{"formula": "skutterudite-type NiSb3", "xc": "revPBE", "heat of formation [eV/atom]": -0.14}
{"formula": "wurtzite MgS", "case": "(0001) in-plane biaxial strain of -0.8%", "xc": "PBE", "mean atomic volume [Å³ per atom]": 22.9, "measured": "unstrained MgS (Fm-3m): volume 17.61 Å³/atom (diffraction)"}
{"formula": "rhombohedral ZnSiN2", "sg": "R3m", "xc": "PBE+D3(BJ)", "calculated energy band gap [eV]": 0.69}
{"formula": "CaIrO3", "sg": "Cmcm", "xc": "PBE", "net magnetization [μB per atom]": 0.00, "measured": "saturation moment per atom 0.008 μB (polycrystal, 5 K, SQUID magnetometry)"}
{"formula": "Sn4S5Se3", "sg": "P3m1", "case": "+3% biaxial strain in the (0001) plane", "xc": "PBE+D3(BJ)", "lattice strain perpendicular to the (0001) planes [%]": -2.720}
{"formula": "cubic CSi5N8", "sg": "F-43m", "xc": "PBEsol", "me* [m₀]": 0.47}
{"formula": "trigonal gold aluminum telluride (AuAlTe2)", "sg": "P3m1", "case": "(0001) in-plane biaxial strain of -1.2%", "xc": "r2SCAN+D3(BJ)", "DOS near EF (about ±0.2 eV) [states/eV per atom]": 0.234, "avg. Fermi velocity vF [10⁵ m/s]": 3.137}
{"formula": "tetragonal magnesium lanthanum germanide (MgLa2Ge2)", "sg": "P4/mbm", "xc": "LAK", "calculated energy band gap [eV]": 0.00}
{"formula": "tetragonal HfGeO4", "sg": "P-4m2", "case": "P = 16 GPa", "xc": "PBE0@PBE", "calculated smallest valence-to-conduction band gap at the same k-point [eV]": 3.524}
{"formula": "hexagonal manganese iron germanide (Mn3Fe3Ge2)", "sg": "P-6m2", "case": "[0001] axis strained uniaxially by -4.5%", "xc": "PBEsol", "DOS near EF (about ±0.2 eV) [states/eV per atom]": 0.811, "near-EF spin polarization [%]": 11.92, "max. atomic spin moment ms [Bohr magnetons]": 1.693, "total energy per atom referenced to zero strain [meV atom⁻¹]": 26.20, "uniaxial stress (tension positive) [GPa]": -16.35}
{"formula": "monoclinic ordered Hf0.25Zr0.25Ti0.5O2", "sg": "Pm", "case": "(001) in-plane biaxial strain of -0.8%", "xc": "PBE", "me* [m₀]": 1.07}
{"formula": "trigonal ordered Sc0.5Ga0.5N", "sg": "P3m1", "xc": "PBE", "D_calc [g/cm3]": 4.479, "average nearest-neighbor distance [Å]": 2.007, "cell length a [Å]": 3.391, "unit-cell parameter c [Å]": 5.313, "average Sc-site bond length (4 nearest neighbors) [Å]": 2.080}